{"compound": "HoAgPb", "space_group": "P63mc", "method": "r²SCAN", "C_abs/V of a small sphere in water (400–700 nm) [μm²/μm³]": 12, "C_abs/V of a small sphere in water (700–1350 nm) [μm²/μm³]": 2.8}
{"compound": "orthorhombic Al6ZnAg5", "space_group": "#65", "method": "r²SCAN", "ρ × λ (worst axis) [×10⁻¹⁶ Ω m²]": 9.55}
{"compound": "trigonal Ga2VHf3N2", "space_group": "#156", "method": "r²SCAN", "elastic constant C11 [GPa]": 294, "elastic constant C12 [GPa]": 91.4, "elastic constant C13 [GPa]": 110, "elastic constant C33 [GPa]": 264, "elastic constant C44 [GPa]": 126, "elastic constant C14 [GPa]": 4.6}
{"compound": "YMg14Cu", "space_group": "Amm2", "method": "r²SCAN", "free-carrier plasma frequency [eV]": 3.99, "rms electron group velocity at E_F [×10⁵ m/s]": 5.56, "resistivity–mean free path product (ρλ) [×10⁻¹⁶ Ω m²]": 18.8, "plasma frequency along the direction where it is lowest [eV]": 2.92, "maximum plasma energy ħω_p [eV]": 4.59, "ρλ along the most favorable axis [×10⁻¹⁶ Ω m²]": 14.9}
{"compound": "orthorhombic NiVSb2", "space_group": "#62", "method": "r²SCAN", "ρ × λ (worst axis) [×10⁻¹⁶ Ω m²]": 95.6}
{"compound": "orthorhombic Na2SeO4", "space_group": "#63", "method": "r2SCAN shifted to the HSE06 gap", "RI at 589 nm (along a)": 1.61, "n_b(589 nm)": 1.62, "c-axis refractive index at 589 nm": 1.61, "experiment": "Na2SeO4 (Fddd): refractive index = 1.52 (powder, at 589 nm, middle principal value, grain immersion), refractive index = 1.534 (powder, at 589 nm, greatest principal value, grain immersion)"}
{"compound": "Pt2NbAl", "space_group": "P4/mmm", "method": "r²SCAN", "ε″ (interband, 3 eV)": 14, "ε″ (interband, 5 eV)": 11}
{"compound": "orthorhombic IrNiCuS4", "space_group": "#74", "method": "r²SCAN", "elastic constant C44 [GPa]": 57.9, "elastic constant C55 [GPa]": 54.6, "elastic constant C66 [GPa]": 43.2}
{"compound": "trigonal InMgKBr6", "space_group": "#163", "method": "r2SCAN+rVV10", "mean energy of the filled bromine 4p states measured from the valence band edge [eV]": -1.13}
{"compound": "Ac2NBr3", "space_group": "Ibam", "method": "r2SCAN+rVV10", "electric field gradient (EFG) V_zz at actinium nuclei [×10²¹ V/m²]": 16.7, "actinium electric field gradient (EFG) asymmetry parameter": 0.88, "electric field gradient (EFG) V_zz at nitrogen nuclei [×10²¹ V/m²]": -0.84, "nitrogen electric field gradient (EFG) asymmetry parameter": 0.46, "absolute value of eQV_zz/h at the nitrogen nucleus [MHz]": 0.414, "highest ν_NQR(N) [MHz]": 0.358}
{"compound": "CaRhIrGa2", "space_group": "I-4m2", "method": "r²SCAN", "g(E_F) [per eV per atom]": 0.23}
{"compound": "MgZr5P6", "space_group": "C2/m", "method": "r²SCAN", "ε″ (interband, 3 eV)": 12, "ε″ (interband, 5 eV)": 10}
{"compound": "monoclinic Ga3InAu", "space_group": "#11", "method": "r²SCAN", "shortest Au–Ga distance [Å]": 2.63, "shortest In–Ga distance [Å]": 2.94}
{"compound": "orthorhombic ZnSrBaO3", "space_group": "#63", "method": "r²SCAN", "average Bader charge of Ba [e]": 1.54, "average Bader charge of Sr [e]": 1.55, "average Bader charge of Zn [e]": 1.12, "average Bader charge of O [e]": -1.40}
{"compound": "hexagonal CuCaSi", "space_group": "#187", "method": "r²SCAN", "E_form [eV atom⁻¹]": -0.42}
{"compound": "triclinic Al2Ga2Zn3", "space_group": "#2", "method": "r²SCAN", "ε″ (interband, 3 eV)": 13, "ε″ (interband, 5 eV)": 2.3}
{"compound": "monoclinic CoSeO3·H2O", "space_group": "#14", "method": "r2SCAN+U+rVV10", "a-axis hole effective mass [m0]": 2.0, "m_h* along b [m0]": 4.2, "effective hole mass along the ab-plane normal [m0]": 46}
{"compound": "rhombohedral ScDy3Na4Te8", "space_group": "#166", "method": "r2SCAN+rVV10 shifted to the HSE06 gap", "refractive index n (λ → ∞)": 2.67, "ion-clamped dielectric constant": 7.12, "optical constant n at 589 nm": 3.09, "double refraction at long wavelengths": 0.203, "589 nm birefringence": 0.422, "photon energy at which the direct absorption coefficient reaches 1 μm⁻¹ [eV]": 2.36}
{"compound": "orthorhombic Al2GaIrSc3Ge2", "space_group": "#38", "method": "r²SCAN", "ε″ (interband, 0.5 eV)": 12, "ε″ (interband, 0.75 eV)": 6.0, "ε″ (interband, 1 eV)": 8.9, "ε″ (interband, 1.25 eV)": 22, "ε″ (interband, 1.5 eV)": 18, "ε″ (interband, 2 eV)": 19}
{"compound": "BaLaPd2", "space_group": "P21/m", "method": "r²SCAN", "absolute value of eQV_zz/h at the lanthanum nucleus [MHz]": 22.5, "highest ν_NQR(La) [MHz]": 4.71}
{"compound": "tetragonal ordered Sr0.5Ca0.5Ag", "space_group": "#123", "method": "r²SCAN", "ε″ (interband, 3 eV)": 5.2, "ε″ (interband, 5 eV)": 3.2}
{"compound": "orthorhombic Al4AuRuY2", "space_group": "#38", "method": "r²SCAN", "Y-4d N(E_F) per eV per Y atom": 0.77, "Ru-4d N(E_F) per eV per Ru atom": 0.68, "Au-5d N(E_F) per eV per Au atom": 0.083, "Al-3p N(E_F) per eV per Al atom": 0.38}
{"compound": "tetragonal NiZnLiF6", "space_group": "#102", "method": "r2SCAN+U", "theoretical E_gap [eV]": 0.68}
{"compound": "triclinic MnPb2CsCl8", "space_group": "#2", "method": "r2SCAN+U+rVV10", "electron density-of-states effective mass [m0]": 11, "effective conduction band density of states (300 K) [per cm³]": 9.1e+20, "energy separation to the next conduction band of the same spin [eV]": 2.40, "hole eff. mass [m0]": 23, "hole DOS effective mass [m0]": 10, "hole effective density of states (Nv) at 300 K [per cm³]": 8.3e+20}